{"formula": "cubic perovskite sodium magnesium trifluoride", "xc": "diffusion Monte Carlo on cohesion (with LDA's fixed nodes)", "DMC atomization energy per atom [eV/atom]": 4.55}
{"formula": "Co2P-type MnFeP", "xc": "r²SCAN", "shear modulus μ [GPa]": 109, "Young's modulus of elasticity [GPa]": 273}
{"formula": "CrF3", "sg": "R-3c", "case": "double counting: fixed, bands: r2scan, kelvin: 600", "xc": "r2SCAN+DMFT at 600 K with a fixed double counting, paramagnetic", "band gap of the paramagnetic state from DMFT [eV]": 3.61, "largest long-lived local moment of the paramagnet along a single axis from dynamical mean-field theory [μB]": 2.93, "maximum instantaneous local moment along a single axis (DMFT) [μB]": 3.01}
{"formula": "MoMn2B4", "sg": "Immm", "case": "(110) surface", "xc": "r²SCAN", "work function φ [eV]": 4.7}
{"formula": "KZnAsO4", "sg": "I-4, tetragonal", "xc": "r²SCAN", "volumetric mass density [g/cc]": 3.38, "E_hull (compound itself excluded from the hull) [meV atom⁻¹]": 47, "energy of cohesion [eV/atom]": 4.06}
{"formula": "MgAl2SiN4", "sg": "I-42m, tetragonal", "xc": "r²SCAN", "volumetric mass density [g/cc]": 3.21, "E_hull (compound itself excluded from the hull) [meV atom⁻¹]": 43, "energy of cohesion [eV/atom]": 5.55}
{"formula": "FeCo4Ga", "sg": "C2/m, monoclinic", "xc": "r²SCAN", "net magnetization [μB per atom]": 1.6}
{"formula": "perovskite CaNbO3", "case": "(010)-oriented surface", "xc": "GGA-PBEsol", "γ_surf [J/m²]": 1.3}
{"formula": "half-Heusler LiMgSb", "xc": "r2SCAN+rVV10", "volumetric mass density [g/cc]": 3.52, "E_hull (compound itself excluded from the hull) [meV atom⁻¹]": -87, "energy of cohesion [eV/atom]": 2.76}
{"formula": "LiSb3O4Cl2", "sg": "Amm2, orthorhombic", "xc": "r2SCAN+rVV10", "volumetric mass density [g/cc]": 5.20, "E_hull (compound itself excluded from the hull) [meV atom⁻¹]": 12, "energy of cohesion [eV/atom]": 3.95}
{"formula": "Y3Os", "sg": "Pnma, orthorhombic", "case": "(031)-oriented surface", "xc": "r²SCAN", "work function φ [eV]": 3.1}
{"formula": "Mn3Pt7", "sg": "C2/m", "xc": "r²SCAN", "K_0 [GPa]": 211}
{"formula": "tetragonal dimolybdenum nitride", "case": "(001)-oriented surface", "xc": "r²SCAN", "γ_surf [J/m²]": 2.0}
{"formula": "Rh4InAs3", "sg": "Pm", "xc": "r²SCAN", "volumetric mass density [g/cc]": 9.58, "E_hull (compound itself excluded from the hull) [meV atom⁻¹]": 25, "energy of cohesion [eV/atom]": 4.62, "DOS at the Fermi level [per eV per atom]": 0.18}
{"formula": "wurtsalt ZnZrN2", "sg": "P3m1, trigonal", "xc": "r2SCAN+rVV10", "net magnetization [μB per atom]": 0.0}
{"formula": "Mn5B3", "sg": "I4/mcm, tetragonal", "case": "(001)-oriented surface", "xc": "r²SCAN", "work function φ [eV]": 4.6}
{"formula": "TlMnF4", "sg": "C2/c, monoclinic", "xc": "r2SCAN+U", "shear modulus μ [GPa]": 16, "Young's modulus of elasticity [GPa]": 42}
{"formula": "YMoO3", "sg": "Pnma", "case": "gap: HSE06, wavelength: 589, thickness: 500", "xc": "r2SCAN+U", "calculated Kane energy E_P of the lowest direct interband transition [eV]": 0.16}
{"formula": "MgZn2Se3", "sg": "Cc", "xc": "HSE", "calculated smallest valence-to-conduction band separation at the same k-point [eV]": 2.84}
{"formula": "molybdenum tetraphosphide (MoP4)", "sg": "C2/c, monoclinic", "xc": "r²SCAN", "net magnetization [μB per atom]": 0.0}
{"formula": "Mn2VGa", "sg": "Fm-3m, cubic", "xc": "r²SCAN", "shear modulus μ [GPa]": 67, "Young's modulus of elasticity [GPa]": 166}
{"formula": "LiBrO4", "sg": "I-4, tetragonal", "xc": "r2SCAN+rVV10", "volumetric mass density [g/cc]": 2.66, "E_hull (compound itself excluded from the hull) [meV atom⁻¹]": 271, "energy of cohesion [eV/atom]": 2.77}
{"formula": "Sr2FeAl3O8", "sg": "P21, monoclinic", "case": "(011)-oriented surface", "xc": "r²SCAN", "γ_surf [J/m²]": 1.3}
{"formula": "PbPr2Si2S8", "sg": "Cc", "xc": "r²SCAN", "volumetric mass density [g/cc]": 4.18, "E_hull (compound itself excluded from the hull) [meV atom⁻¹]": -15, "experiment": "PbPr2Si2S8 (R-3c): density 4.299 g/cm³ (powder, X-ray density)"}
{"formula": "CdInSbTe", "sg": "R3m, rhombohedral", "xc": "the RPA on formation and cohesion (on r2SCAN's orbitals)", "formation energy E_f at the RPA level [eV/atom]": -0.33, "E_coh (RPA) [eV/atom]": 2.44}
{"formula": "ZrGeTe4", "sg": "Cmc21, orthorhombic", "xc": "r2SCAN+D4", "volume [Å³ per atom]": 30, "experiment": "volume 29.04 Å³/atom (150 K, diffraction)"}
{"formula": "CaRuO4", "sg": "P-1, triclinic", "case": "double counting: following, bands: r2scan, kelvin: 600", "xc": "r2SCAN+DMFT at 600 K", "proportion of states on the magnetic ions at that gap's poorer edge [%]": 45}
{"formula": "magnesium hafnate (MgHfO3)", "sg": "R3c, rhombohedral", "xc": "G0W0@r2SCAN (with r2SCAN's spin-orbit coupling added)", "calculated min. direct gap (G0W0, incl. SOC) [eV]": 7.64, "calculated energy of the minimum direct gap above E_g in G₀W₀ with SO coupling [eV]": 0.00}
{"formula": "CuPtF6", "sg": "P-1, triclinic", "xc": "r2SCAN+U", "shear modulus μ [GPa]": 21, "Young's modulus of elasticity [GPa]": 54}
{"formula": "silicon dicarbodiimide (Si(CN2)2)", "sg": "Pn-3m, cubic", "case": "(111)-oriented surface", "xc": "r²SCAN", "valence band maximum below the vacuum level [eV]": 4.7}
{"formula": "LaMnRhSi2", "sg": "I-4m2", "case": "(001) surface", "xc": "r²SCAN", "γ_surf [J/m²]": 1.6}
{"formula": "Pb3Ga4O12", "sg": "P-1, triclinic", "xc": "r²SCAN", "formation energy from the elements [eV/atom]": -1.5}